Simulation summary

CuInSiTe4 (space group I-4); HSE06; calculated minimum direct energy gap: 1.88 eV; calculated fundamental gap including spin–orbit effects: 1.51 eV
V4MgO10 (space group P2_1/m); r2SCAN; formation energy: -2.61 eV per atom
Mg3Cs4Cl10 (space group I4/mmm); a hybrid's calculation of manganese's light (HSE06 ΔSCF on r2SCAN+U's structure, scaled to measurement); luminescence energy of divalent manganese: 2.22 eV
(110) PdLi2Sb surface (space group F-43m); r2SCAN+rVV10; γ_surf: 0.93 J/m^2